Simulation summary

Mg3CdO4 in Pmm2, on the lattice of Mg3ZnO4 by GGA-PBEsol -> calculated band gap 1.03 eV
AlBP2 in Pmn21 by M06-2X -> calculated band gap 3.45 eV
FeGa in P6/mmm by GGA-PBEsol -> calculated band gap 0.00 eV
AuCuIn4 in P4/mmm, -0.5% biaxial strain in the (110) plane by r2SCAN meta-GGA -> calculated band gap 0.00 eV
NbSi2C3 in Imm2, no. 44 by rSCAN -> calculated band gap 0.00 eV
L10 FePt, +2% [100] uniaxial strain by r2SCAN meta-GGA -> calculated band gap 0.00 eV
Te in P3121, +1% uniaxial strain along [0001] by GW (G₀W₀@r2SCAN) -> calculated band gap 0.93 eV; vs experimental value: unstrained Te (P3121): band gap 0.34 eV (bulk)
BaZnO2 in Cmcm, no. 63, under biaxial strain of -0.5% in the (001) plane by r2SCAN meta-GGA -> calculated band gap 2.87 eV
InSbS4 in P2/m, no. 10, -1.5% [010] uniaxial strain by r2SCAN0 -> calculated band gap 1.96 eV
TaMo8 in I4/mmm, no. 139 by HSE06 hybrid DFT -> calculated band gap 0.00 eV
Sr2CrNbO6 in C2/m, no. 12, +1% [010] uniaxial strain by r2SCAN+rVV10 (remark: not the ground state) -> calculated band gap 1.63 eV; vs experimental value: unstrained Sr2CrNbO6 (Fm-3m): band gap 2.36 eV (diffuse reflectance)
delafossite AgAlO2 in R-3m, no. 166, biaxially strained by +1% in the (0001) plane, cell otherwise fixed by DD-RSH-CAM -> calculated band gap 3.40 eV; vs experimental value: unstrained AgAlO2 (3-layer polytype, R-3m): band gap 3.2 eV (powder, diffuse reflectance)
In3GaAlAs5 in Cm, at 4 GPa by r2SCAN meta-GGA -> calculated band gap 0.95 eV
Ag5AlF8 in C2/m, no. 12 by GGA-PBEsol -> calculated band gap 0.53 eV
HgGeS in P3m1, no. 156, under biaxial strain of +1.2% in the (0001) plane by BEEF-vdW -> calculated band gap 1.62 eV
bcc Mo by vdW-DF-cx -> calculated band gap 0.00 eV; vs experimental value: band gap 0 eV (a metal, no gap)
ordered Ga0.75Al0.25As in Amm2, no. 38 by GW (G₀W₀@HSE06) -> calculated band gap 1.95 eV; vs experimental value: Ga0.75Al0.25As (alloy, F-43m): band gap 1.81 eV (film, 300 K, direct, reflectivity)
LuCoSi in P4/nmm, no. 129 by HISS -> calculated band gap 0.00 eV
Mg2AlGeP in P21/m, no. 11 by HSE06 hybrid DFT -> calculated band gap 0.00 eV
TiVC2 in R3m, no. 160 by MGGAC -> calculated band gap 0.00 eV
Zr3S4Se2 in P31m, no. 157 by r2SCAN+D3(BJ) -> calculated band gap 1.00 eV
ZrSn2S3Se3 in P3m1, +1% biaxial strain in the (0001) plane, other dimensions held by rVV10 -> calculated band gap 0.46 eV
LiMgAs in F-43m by DD-RSH-CAM -> calculated band gap 2.09 eV
Pb2AlNbO6 in I4/m, no. 87 by GGA-PBEsol -> calculated band gap 2.51 eV
HgZnSeS in Cc, no. 9 by HSE06 hybrid DFT -> calculated band gap 1.22 eV
RbLiTe in P4/nmm by HSE06 hybrid DFT -> calculated band gap 3.08 eV
T-YNbO4, +0.75% [001] uniaxial strain by DD-RSH-CAM+SOC -> calculated band gap 6.78 eV; vs experimental value: unstrained YNbO4 (C2/c): optical gap 4.3 eV (luminescence excitation spectrum)
Ti3Si in Pm-3n, no. 223 by WC -> calculated band gap 0.00 eV
CaCuTeF in P4/nmm, no. 129, biaxially strained by +1.5% in the (001) plane, cell otherwise fixed by GW (G₀W₀@HSE06) -> calculated band gap 2.69 eV
ScSbO4 in Cmmm, no. 65, -0.8% [010] uniaxial strain by RS-DDH -> calculated band gap 3.85 eV
W8Pd in I4/mmm, no. 139 by optB88-vdW -> calculated band gap 0.00 eV
KSnHI2 in P21/m, no. 11 by vdW-DF2 -> calculated band gap 2.25 eV